First-principles data

Sr2Au2Sb (Immm) was studied in r2SCAN, where its a-axis length equals 4.650 angstrom, its b-axis length equals 6.728 angstrom, its unit cell dimension c equals 8.819 angstrom, its density ρ equals 8.317 g/cc, its average distance from each atom to its closest neighbor equals 3.014 angstrom and its minimum interatomic distance equals 2.777 angstrom.

cubic antiperovskite Ca3SiO was studied in r2SCAN, where its a-axis length equals 4.707 angstrom, its density ρ equals 2.616 g/cc, its average distance from each atom to its closest neighbor equals 2.548 angstrom and its average distance from Si to its 12 nearest neighbors equals 3.328 angstrom.

Within r2SCAN, Na on the Co site in PdCoO₂ delafossite (1 in 7) is found to have an a-axis length of 2.852 angstrom, a unit cell dimension c of 17.77 angstrom, an average nearest-neighbor distance at the 6-coordinate dopant site of 2.100 angstrom and a relative variation of the volume per atom of 1.979 %.

La2Ag3GaAl4 (P-4m2) was studied in r2SCAN, where its a-axis length equals 4.420 angstrom and its unit cell dimension c equals 10.81 angstrom.

BaAs2F8 (No. 12) was studied in r2SCAN+D3(BJ), where its a-axis length equals 9.375 angstrom, its b-axis length equals 5.047 angstrom, its unit cell dimension c equals 6.857 angstrom, its density ρ equals 4.530 g/cc, its average distance from each atom to its closest neighbor equals 1.935 angstrom and its average distance from Ba to its 14 nearest neighbors equals 2.938 angstrom.

tetragonal dizinc titanate was studied in HSE06, where its a-axis length equals 6.005 angstrom and its unit cell dimension c equals 8.400 angstrom. When it is measured, a = 6.007, c = 8.415 Å (powder XRD).

Y5Ni2As (No. 69) was studied in r2SCAN, where its a-axis length equals 10.68 angstrom, its b-axis length equals 10.68 angstrom and its unit cell dimension c equals 12.92 angstrom.

Ag2B2SSe3 (No. 1) was studied in r2SCAN, where its a-axis length equals 5.714 angstrom, its b-axis length equals 5.992 angstrom, its unit cell dimension c equals 9.956 angstrom, its density ρ equals 5.759 g/cc, its average distance from each atom to its closest neighbor equals 2.156 angstrom and its average distance from S to its 2 nearest neighbors equals 1.932 angstrom.